Calculated properties

orthorhombic ordered Al₀.₅In₀.₅P₀.₂₅As₀.₅Sb₀.₂₅ (#25)
functional: MACE-MPA-0 (machine-learned potential)
longitudinal wave velocity of the polycrystalline aggregate: 4.664 km/s
transverse sound velocity vt of the polycrystalline aggregate: 2.463 km/s
Debye characteristic temperature from elastic data: 273.6 K

coloradoite (HgTe)
functional: PBEsol+D3(BJ)
longitudinal wave velocity of the polycrystalline aggregate: 2.828 km/s
transverse sound velocity vt of the polycrystalline aggregate: 1.281 km/s
Debye characteristic temperature from elastic data: 133.7 K
lab value: longitudinal speed of sound = 2.76 km/s (298 K), Debye temperature = 148 K (zincblende, calorimetric, low-temperature limit)

monoclinic In₃Ga₂Al₃P₃N₅ (#8)
functional: PET-OMat-S (machine-learned potential)
longitudinal wave velocity of the polycrystalline aggregate: 6.168 km/s
transverse sound velocity vt of the polycrystalline aggregate: 3.400 km/s
Debye characteristic temperature from elastic data: 446.4 K

MnFeNi2 (P4/mmm)
functional: PBE
longitudinal wave velocity of the polycrystalline aggregate: 5.566 km/s
transverse sound velocity vt of the polycrystalline aggregate: 2.972 km/s
Debye characteristic temperature from elastic data: 433.6 K

cubic ordered Ta₀.₅Nb₀.₅ (#221)
functional: SevenNet-l3i5 (machine-learned potential)
longitudinal wave velocity of the polycrystalline aggregate: 4.002 km/s
transverse sound velocity vt of the polycrystalline aggregate: 0.917 km/s
Debye characteristic temperature from elastic data: 118.3 K
lab value: Ta0.5Nb0.5 (alloy, Im-3m): Debye temperature = 239 K (calorimetric, T³ term of normal-state heat capacity)

monoclinic ordered Ga₀.₂₅Al₀.₇₅Sb₀.₅As₀.₅ (#6)
functional: PET-MAD-S 1.6 (machine-learned potential)
longitudinal wave velocity of the polycrystalline aggregate: 4.890 km/s
transverse sound velocity vt of the polycrystalline aggregate: 2.786 km/s
Debye characteristic temperature from elastic data: 311.1 K

cubic SrSnO₃
functional: PET-OMat-S (machine-learned potential)
longitudinal wave velocity of the polycrystalline aggregate: 6.513 km/s
transverse sound velocity vt of the polycrystalline aggregate: 3.777 km/s
Debye characteristic temperature from elastic data: 519.0 K

spinel ZnIn₂O₄
functional: LDA
longitudinal wave velocity of the polycrystalline aggregate: 6.007 km/s
transverse sound velocity vt of the polycrystalline aggregate: 3.041 km/s
Debye characteristic temperature from elastic data: 440.0 K